DFT results

r2SCAN+rVV10 gives BSb (P3m1) (remark: without LO-TO splitting) a highest-frequency Γ mode without LO–TO splitting of 591 cm^-1. hybrid DFT (HSE06) predicts that lutetium orthoniobate (LuNbO4) (P-4m2) has a calculated minimum direct band gap of 3.439 eV. DFT-PBEsol gives ZnCdSn2O6 (R3) an a-axis length of 5.406 angstrom, a unit-cell edge length c of 14.39 angstrom, a theoretical density of 6.993 g cm⁻³ and a mean NN distance of 2.061 angstrom. GFN1-xTB (tight binding) gives Si3C (P-4m2) a softest optical mode frequency at q = 0 (negative if unstable) of 181.6 cm^-1. In the lab, GeSe (Pnma) shows a volume of 22.91 Å³/atom (diffraction). r2SCAN+rVV10 predicts that alpha-germanium(II) selenide (Pnma) has a volume per atom of 23.7 Å³ per atom. WC gives westerveldite (iron monoarsenide) (ε_biax = +1.2% in the (010) plane) a magnetic moment of 0.00 μ_B/atom. Measurements on InP (F-43m) find a volume of 25.03 Å³/atom (diffraction). GFN1-xTB (tight binding) predicts that wurtzite indium monophosphide has a volume per atom of 26.7 Å³ per atom. Experiment gives AlP (F-43m) a zone-centre TO phonon of 54.6 meV (300 K). DFT-PBE predicts that zinc-blende AlP (F-43m) (remark: without LO-TO splitting) has a highest-frequency Γ mode without LO–TO splitting of 428 cm^-1.